Q: What does PBE give for monoclinic Co4NiSi10 (space group C2/m) (uniaxial strain ε = +0.8% along [001])?
A: The cell volume per atom is 12.9 Å^3/atom.

Task: estimate the PBEsol result for KCuVN2 (space group P-4m2).
Answer: cell volume per atom 15.0 Å^3/atom

Task: estimate the Stillinger-Weber (force field) result for monoclinic ordered Hg0.5Zn0.5S (space group Cm).
Answer: cell volume per atom 22.4 Å^3/atom

Task: estimate the PET-OMat-S (machine-learned potential) result for Mg2ScVO6 (space group Cc).
Answer: cell volume per atom 12.1 Å^3/atom

Task: estimate the SevenNet-l3i5 (machine-learned potential) result for rhombohedral magnesium metagermanate (MgGeO3) (space group R32) ((0001) biaxial strain, ε = +2.4%).
Answer: cell volume per atom 10.4 Å^3/atom
In experiments on unstrained MgGeO3 (C2/c), the volume is 10.88 Å³/atom (293 K, diffraction).

Q: What does MACE-MPA-0 (machine-learned potential) give for tetragonal ZnBa2Ca2Pd3O8 (space group P4/mmm)?
A: The cell volume per atom is 15.9 Å^3/atom.

Q: What does r2SCAN give for trigonal Hg6S2Se3Te (space group P3m1)?
A: The cell volume per atom is 29.3 Å^3/atom.

Task: estimate the PBEsol result for WN (space group P63mc).
Answer: cell volume per atom 11.6 Å^3/atom
As measured, WN (P-6m2) has a volume of 10.23 Å³/atom (diffraction).

Task: estimate the optB88-vdW result for trigonal SnPBr (space group P3m1).
Answer: cell volume per atom 27.3 Å^3/atom

Task: estimate the LDA result for monoclinic HfPtS4 (space group P2/m).
Answer: cell volume per atom 18.9 Å^3/atom

Task: estimate the rev-vdW-DF2 result for trigonal TaMoSeSTe2 (space group P3m1).
Answer: cell volume per atom 22.8 Å^3/atom

Task: estimate the PET-MAD-S 1.6+D3(BJ) (machine-learned potential) result for monoclinic In3TeSeS (space group Cm) ((100) biaxial strain, ε = +2%).
Answer: cell volume per atom 31.6 Å^3/atom